Simulation summary

* orthorhombic ZnGeN2, Zn antisite on the Ge site: r²SCAN with HSE06 band edges transition level above valence band (-1/-2) 1.72 eV, transition level below conduction band (-1/-2) 1.53 eV
* PtS2 [R-3m], interstitial H, in the growth that favours it most: r²SCAN+rVV10 with HSE06 band edges formation energy with Fermi level at valence band top (charge +1) 0.07 eV, formation energy with Fermi level at valence band top (charge 0) 1.46 eV, formation energy with Fermi level at valence band top (charge -1) 3.08 eV
* tantalum vanadium oxide TaVO5 [P4/n, tetragonal]: r2SCAN volume 13 Å³ per atom [measured: TaVO5 (Pnma): volume 16.19 Å³/atom (diffraction)]
* Ga2TeS2 [I41md, tetragonal], Si substituting for Ga: HSE06 transition level above valence band (+1/-1) 2.29 eV, transition level below conduction band (+1/-1) 0.73 eV
* barium cobalt oxide BaCoO2 [P3121, trigonal], (10-10)-oriented surface, terminated by half a plane of CoO over Ba, from the bulk band edges: HSE06 ionization potential 3.6 eV
* YPd2In [Fm-3m], In and Y on each other's sites, charge: 0: r2SCAN energy to exchange two nearby atoms 1.22 eV
* BaMnF4 [Cmc21], (100) surface, ending in BaMnF4 over BaMnF4: r²SCAN+U moment within spheres of topmost atoms (Mn) 4.15 μB
* Ag2HgSiS4 [Pmn21], N on S's site, site 2a at 0 0.39 0.87, in the growth that favours it most: r²SCAN with HSE06 band edges formation energy with Fermi level at valence band top (charge -1) 3.53 eV
* zircon (ZrSiO4), H interstitial adjacent to F substituting for O: HSE06 (remark: shallow levels aren't counted) highest stable charge 2 e, lowest stable charge -2 e
* wurtzite AlN [P63mc], C on N's site next to Li on Al's site: HSE06 (remark: C_N–Li_Al(+3) can rearrange into a lower defect; C_N–Li_Al can rearrange into a lower defect) net spin moment (charge +3) 0 μB
* calcium magnesium germanide CaMgGe [Pnma, orthorhombic], (100)-oriented surface, terminated by Ca over Mg: r2SCAN outer atoms move out from slab middle (Ca) -0.25 Å
* (101)-oriented Cu2SiTe3 surface [Imm2, orthorhombic], terminated by 3 Te over Si: r²SCAN+rVV10 work function 5.5 eV
* orthorhombic LaScO3 [Pnma, orthorhombic], Zr substituting for Sc: HSE06 (remark: further charges may be stable) transition level above valence band (+1/0) 5.37 eV, transition level below conduction band (+1/0) 0.47 eV
* Cd2SnSiP4 [I-4], P vacancy: HSE06 (remark: further charges may be stable) transition level above valence band (+3/+1) 0.01 eV, transition level below conduction band (+3/+1) 1.94 eV, transition level above valence band (+1/0) 1.00 eV, transition level below conduction band (+1/0) 0.95 eV, transition level above valence band (0/-1) 1.27 eV, transition level below conduction band (0/-1) 0.69 eV
* barium iron tantalum oxide Ba2FeTaO6 [Fm-3m, cubic], (110)-oriented surface, terminated by half a plane of O over Ba2FeTaO2: r²SCAN+U calculated gap at face 2.09 eV
* (10-10)-oriented Na2BaMg(PO4)2 surface [P-3, trigonal], terminated by half a plane of BaMg over O, from the bulk band edges: HSE06 ionization potential 5.9 eV
* niobium phosphide NbP [I41md, tetragonal], dilute limit of Cu doping: r2SCAN (remark: it replaces Nb) heat of solution at saturation 2.19 eV, change of volume -0.6 Å³ per solute atom
* chalcopyrite AgAlTe2: r²SCAN+rVV10 formation energy -0.4 eV per atom
* FexTa1−xB (x = 0.233) [Cmcm, orthorhombic], random mixed crystal: r2SCAN mean sizes of spin moments in atomic spheres (Fe) 2.57 μB
* Sr3AlSb3 [Cmce], (201) surface, ending in Sr over Sb, Sr, Sb, Al, Sr, Sb and Sr: r²SCAN+rVV10 tensile surface stress averaged over directions 0.4 N/m
* AgInxGa1−xSe2 (x = 0.375) [I-42d, tetragonal], random mixed crystal: HSE06 calculated band gap with spin-orbit coupling 1.18 eV, calculated gap bowing 0.12 eV
* rubidium chromium fluoride Rb3CrF7 [P4/mbm, tetragonal], (100)-oriented surface, terminated by Rb over F, from the bulk band edges: r²SCAN+U electron affinity 5.4 eV
* copper mercury indium selenide CuHg2InSe4 [Cm, monoclinic], (100)-oriented surface, terminated by 1.5 Hg (out of 2 Hg) over Se: r²SCAN+rVV10 work function 4.5 eV
* ZnTe [F-43m], vacancy of Te next to interstitial H: HSE06 (remark: the host may rearrange around v_Te–H_i(-1); v_Te–H_i can rearrange into a lower defect) transition level above valence band (+1/-1) 1.44 eV, transition level below conduction band (+1/-1) 0.79 eV
* Cu2Zn0.333Mg0.667SiSe4 [Pmn21, orthorhombic], random mixed crystal: r2SCAN formation energy -0.6 eV per atom
* C8H8BiCl3N4 [P-1, triclinic]: r²SCAN+rVV10 energy above hull 244 meV/atom, cohesive energy 4.60 eV/atom, density 2.56 g/cm³, formation energy with spin-orbit coupling -0.163 eV/atom
* GaGeO3 [P-31m, trigonal], N substituting for O: r²SCAN with HSE06 band edges transition level above valence band (0/-1) 2.07 eV, transition level below conduction band (0/-1) 1.86 eV
* Zn2TeSe [Cm], (010) surface, ending in Zn2TeSe over Zn2TeSe, from the bulk band edges: r²SCAN+rVV10 electron affinity 3.9 eV
* yttrium copper oxide Y3CuO6 [P-1, triclinic], Cu self-interstitial: r²SCAN with HSE06 band edges (remark: further charges may be stable) transition level above valence band (+3/+2) 0.52 eV, transition level below conduction band (+3/+2) 1.74 eV, transition level above valence band (+2/+1) 1.48 eV, transition level below conduction band (+2/+1) 0.78 eV
* DyP5 [P21/m], (10-2) surface, ending in half a plane of P over DyP2, from the bulk band edges: HSE06 (remark: 4f levels left out) electron affinity 5.3 eV
* (102)-oriented Pb2As3O6Br surface [P21/m, monoclinic], terminated by Pb over O: r2SCAN outer atoms move out from slab middle (Pb) -0.41 Å
* (100)-oriented Mg2CdTeSe2 surface [Cmc21, orthorhombic], terminated by CdTe over MgSe, from the bulk band edges: r²SCAN+rVV10 ionization potential 6.3 eV